Simulation summary

compound	symmetry	case	method	remark	result	experiment
WTiSi2	P4mm	-	HSE06	-	average volume per atom 14.2 Å³ per atom	-
Y3Ni2O6	I4/mmm	-	HSE06	-	calculated bandgap energy 0.00 eV	-
AgCu2InS4	I-42m	on the lattice of AgCu2GaS4	r2SCAN	-	electronic density of states near the Fermi level (within about 0.2 eV) 0.611 states/eV per atom	-
Y6WO12	R-3	+2.4% uniaxial strain along [0001]	HSE06	-	average volume per atom 13.6 Å³ per atom	unstrained Y6WO12 (R-3): volume = 13.45 Å³/atom (diffraction)
monoclinic silver lithium cadmium oxide AgLiCdO₂	No. 12	on the lattice of NaLiCdO2	HSE06	-	calculated bandgap energy 1.32 eV	-
brookite (titanium(IV) oxide)	-	+0.8% uniaxial strain along [001]	PET-OMat-S+D3(BJ) (machine-learned potential)	-	average volume per atom 10.9 Å³ per atom	unstrained TiO2 (Pbca): volume = 10.72 Å³/atom (diffraction)
orthorhombic As₃Ga₂In₄N₃	No. 25	-	r2SCAN	doubtful: a label or description may not fit the structure that was computed	lattice parameter a 3.802 angstrom; unit-cell parameter b 3.864 angstrom	-
tetragonal intermetallic Ag₂Au	No. 139	+1% biaxial strain in the (001) plane	r2SCAN	-	min. optical phonon freq. at Γ (imag. as negative) 81.06 cm-1	-
trigonal strontium silver selenide SrAg₂Se₂	No. 164	-	r2SCAN	-	min. optical phonon freq. at Γ (imag. as negative) 50.74 cm-1	-
tetragonal strontium lead selenide Sr₃PbSe₄	No. 123	-1% biaxial strain in the (001) plane	r2SCAN+rVV10	-	average volume per atom 29.5 Å³ per atom	-
trigonal intermetallic BaCaZn₂Sn₂	No. 164	-	PBEsol	-	electrical resistivity at 300 K 53.6 μΩ-cm	-
rhombohedral intermetallic NiCu₂In₄	No. 166	-	HSE06	-	electronic density of states near the Fermi level (within about 0.2 eV) 0.362 states/eV per atom	-
tetragonal As₆Hf₄PbSi	No. 121	-	rev-vdW-DF2	-	ΔEf -0.55 eV atom⁻¹	-
rhombohedral Mg₂SeTe	No. 160	-	v2-sregTM	-	calculated bandgap energy 2.15 eV	-
trigonal magnesium zinc selenide MgZnSe₂	No. 156	-3% uniaxial strain along [0001], other dimensions held	MACE-MPA-0 (machine-learned potential)	-	energy relative to the unstrained structure 6.222 meV/atom; uniaxial stress (tension positive) -2.594 GPa	-
monoclinic Ga₂Li₂SeTe₃	No. 5	-	r2SCAN	-	min. optical phonon freq. at Γ (imag. as negative) 55.89 cm-1; ⟨ε∞⟩ 6.396; orientationally averaged refractive index in the long-wavelength limit 2.529	-
rhombohedral manganese(II) metasilicate	No. 148	-0.8% biaxial strain in the (0001) plane	r2SCAN	-	min. optical phonon freq. at Γ (imag. as negative) 179.0 cm-1	-
orthorhombic cobalt aluminum indium germanide Co₄AlIn₂Ge	No. 47	+3% biaxial strain in the (001) plane	r2SCAN+rVV10	-	average volume per atom 13.8 Å³ per atom	-
B82-AlZr₂	No. 194	-	PET-MAD-S 1.6 (machine-learned potential)	-	average volume per atom 20.6 Å³ per atom	-
triclinic BrClI₄	No. 1	-	rVV10	-	polycrystalline shear modulus in the Voigt-Reuss-Hill approximation 4.72 GPa; Hill Young's modulus EH 12.48 GPa; frequency of the highest optical mode at Γ in the computed cell 275.6 cm-1; mixing enthalpy with respect to P1 I₂Br and P1 I₂Cl 1.421 meV/atom; νH 0.323	-
YPb	Cmcm	-	PBEsol	-	average volume per atom 28.1 Å³ per atom	-
hexagonal Ca₄ClIN₂	No. 187	-	TPSSh	-	calculated minimum direct band gap 3.294 eV	-
Ta2CN	Amm2	-	vdW-DF-cx	-	ΔEf -0.82 eV atom⁻¹	-
CsKZnSiTe4	I222	-	N12	-	average electron effective mass 0.41 m_0	-